Computed values

Formula & Space group & Method & Remark & Formation energy [eV/atom] & measured \\
\hline
Ti4Ru3Al & Pmmm & r²SCAN+D3(BJ)-ATM+SOC & - & -0.7 & - \\
Hf2NbZn & P4/mmm & DFT (r2SCAN) & - & -0.1 & - \\
CoIrSi4 & R-3m & DFT (LDA) & - & -0.6 & - \\
Hf2WAl3 & R-3m & PET-OMAD-S (machine-learned potential) & - & -0.4 & - \\
Cu3Au-type Pt3Ti & - & WC & - & -0.9 & - \\
Ba3Ga2O6 & I4/mmm & SCAN+rVV10 & doubtful: it includes the strain energy of another functional's geometry & -2.6 & - \\
Ti3TaZn2 & P-3m1 & DFT (PBEsol) & - & -0.1 & - \\
Sc4S4TeSe & Imm2 & r²SCAN+D3(BJ) & doubtful: it includes the strain energy of another functional's geometry & -1.7 & - \\
AgCuAl3 & I4mm & hybrid DFT (HSE06) & - & 0.0 & - \\
Pt3Au2 & P-3m1 & DFT (PBEsol) & - & 0.1 & - \\
SnGe4O9 & C2 & hybrid DFT (HSE06) & - & -1.6 & - \\
Fr4AuBr3 & Cmmm & r²SCAN+SOC & - & -1.6 & - \\
CdYAsSe & R3m & RPA@r²SCAN & - & -0.9 & - \\
Zr2GaP & Cmcm & rev-vdW-DF2 & doubtful: it includes the strain energy of another functional's geometry & -1.1 & - \\
FrLuTe2 & P63/mmc & PET-MAD-S 1.6 (machine-learned potential) & - & -1.5 & - \\
CsLi2F3 & I4/mmm & RPA@r²SCAN & doubtful: it includes the strain energy of another functional's geometry & -3.0 & - \\
GaAlS3 & Cc & DFT (r2SCAN) & - & -1.1 & - \\
Ca2SeH2 & P-3m1 & RPA@r²SCAN & - & -1.3 & - \\
TiPtCu2 & P4/mmm & DFT (r2SCAN) & - & -0.3 & - \\
TiSn3S6Te2 & P3m1 & optB88-vdW & - & -0.6 & - \\
LaYGe2 & Amm2 & hybrid DFT (HSE06) & doubtful: it includes the strain energy of another functional's geometry & -0.9 & - \\
In4Te3 & R-3m & DFT (r2SCAN) & - & -0.3 & In4Te3 (Pnnm): formation enthalpy -235.5 kJ/mol (powder, 298.15 K, bomb calorimetry of the reaction with Te to InTe) \\
ordered Al0.25Sc0.25In0.5N & R-3m & DFT (r2SCAN) & - & -0.8 & - \\
Ru2RhAl3 & Cmmm & DFT (LDA) & - & -0.8 & - \\
SbS2 & C2/m & MS1 & doubtful: it includes the strain energy of another functional's geometry & -0.2 & - \\
Rh4IrAl5 & P4/mmm & hybrid DFT (HSE06) & doubtful: it includes the strain energy of another functional's geometry & -1.3 & - \\
Mg6BeSe3Te4 & R3m & DFT (r2SCAN) & - & -1.1 & - \\
BaAgGe3 & I4mm & DFT (r2SCAN) & - & -0.3 & - \\
Ta2SiGe & Cmmm & hybrid DFT (HSE06) & doubtful: it includes the strain energy of another functional's geometry & -0.2 & - \\
WNi3Mg2 & P4/mmm & SevenNet-0 (machine-learned potential) & doubtful: it relaxed to a cell whose proportions differ from the given one's by over 8% & -0.1 & - \\
HfVTi2N4 & Pmm2 & DFT (PBEsol) & - & -1.6 & - \\
Sc3SiC & Pm-3m & DFT (PBEsol) & - & -0.7 & - \\